Al<sub>2</sub>ZnAgLa (space group I-4m2) by BLYP → formation energy -0.46 eV per atom
SrNi2Al (space group R-3m) by r²SCAN+rVV10 → formation energy -0.30 eV per atom
Zr2CdN (space group Cmcm) by optB88-vdW (remark: doubtful: it includes the strain energy of another functional's geometry) → formation energy -1.10 eV per atom
In2AlNP2 (space group I-4m2) by PET-OMAD-S (machine-learned potential) → formation energy -0.18 eV per atom
PbPtSeTe (space group Amm2) by r²SCAN+rVV10 → formation energy -0.22 eV per atom
Ir<sub>6</sub>WZr (space group P4/mmm) by DFT-r2SCAN → formation energy -0.60 eV per atom
Ga<sub>2</sub>BaSe<sub>4</sub> (space group I4/m) by DFT-HSE06 (remark: doubtful: it includes the strain energy of another functional's geometry) → formation energy -1.19 eV per atom
Ti<sub>3</sub>NbSb<sub>2</sub>P<sub>2</sub> (space group P3m1) by MS-B86bl → formation energy -0.85 eV per atom
ZrLi<sub>4</sub>S<sub>4</sub> (space group I-42m) by DFT-PBEsol → formation energy -1.34 eV per atom
Bi<sub>3</sub>AgS<sub>6</sub> (space group P-1) by DFT-r2SCAN → formation energy -0.25 eV per atom
GaCu<sub>8</sub> (space group I4/mmm) by r²SCAN+rVV10 → formation energy -0.05 eV per atom
Co<sub>2</sub>ZrBSi (space group I4mm) by TM → formation energy -0.79 eV per atom
IrCe<sub>6</sub>O<sub>12</sub> (space group R-3) by DFT-HSE06 (remark: doubtful: it includes the strain energy of another functional's geometry) → formation energy -3.28 eV per atom
BiIn<sub>2</sub>WO<sub>8</sub> (space group Cmmm) by DFT-PBEsol → formation energy -1.65 eV per atom
CuPtSr<sub>2</sub>As<sub>2</sub> (space group P-6m2) by DFT-r2SCAN → formation energy -1.06 eV per atom
Ag<sub>2</sub>AsS<sub>3</sub> (space group Imm2) by optB88-vdW → formation energy -0.16 eV per atom
Bi<sub>2</sub>Ag<sub>2</sub>O<sub>2</sub>SSe (space group P4mm) by rVV10 → formation energy -0.73 eV per atom
Ag2GaBSe4 (space group I-4) by DFT-PBEsol → formation energy -0.24 eV per atom
NiPdNbTa (space group P4mm) by DFT (LDA) → formation energy -0.26 eV per atom
In<sub>2</sub>CdSc<sub>3</sub>La<sub>3</sub>Mg<sub>3</sub> (space group Imm2) by DFT-r2SCAN → formation energy -0.31 eV per atom
Au<sub>4</sub>Cs<sub>6</sub>BrCl (space group I4/mmm) by r²SCAN+D3(BJ) → formation energy -0.97 eV per atom
Bi2Te2Se (space group P21/m) by rev-vdW-DF2 (remark: doubtful: it includes the strain energy of another functional's geometry) → formation energy -0.20 eV per atom; vs expt.: Bi2Te2Se (R-3m): formation enthalpy -101.6 kJ/mol (powder, 298 K, EMF of concentration cells)
Cd<sub>3</sub>MgSe<sub>3</sub>S (space group R3m) by MACE-MPA-0 (machine-learned potential) → formation energy -0.80 eV per atom
CdGe<sub>2</sub>Cl<sub>6</sub> (space group C2/m) by rVV10 → formation energy -1.10 eV per atom